Simulation summary

According to r2SCAN+rVV10, Nb2O2Cl3F (C2) has a theoretical energy gap of 0.9 eV.
According to r2SCAN+rVV10, Rb2PdAs2 (Cmcm) has a theoretical energy gap of 1.0 eV.
At the HSE06 level, Ga2GeI2 (I-4m2) shows a theoretical energy gap of 1.7 eV.
According to HSE06, CaSnF5 (P-1) has a theoretical energy gap of 4.3 eV.
According to HSE06, Sn3Se2S4 (P-3m1) has a theoretical energy gap of 0.9 eV.
At the evGW0 level, hexagonal Y2O2S (P-3m1) shows a theoretical energy gap of 4.9 eV. In experiments on it, the band gap is 4.8 eV.
According to G0W0 with spin-orbit coupling, AgSbP2Se6 (R3) has a theoretical energy gap of 2.0 eV.
At the HSE06 level, Li2CuVS4 (P-42m) shows a theoretical energy gap of 2.3 eV.
At the HSE06 level, LiBePdBr5 (Pm) shows a theoretical energy gap of 2.1 eV.
According to HSE06, KHgSb (P63/mmc) has a theoretical energy gap of 0.0 eV. As measured, it has a band gap of 0.2 eV (roughly, an indirect gap, at 10 K, by angle-resolved photoemission, on a single crystal).
According to GW (G₀W₀@r2SCAN), NaNbOCl4 (C2) has a theoretical energy gap of 4.7 eV.
According to HSE06, ordered HgTe0.75Se0.25 (P-43m) has a theoretical energy gap of 0.0 eV.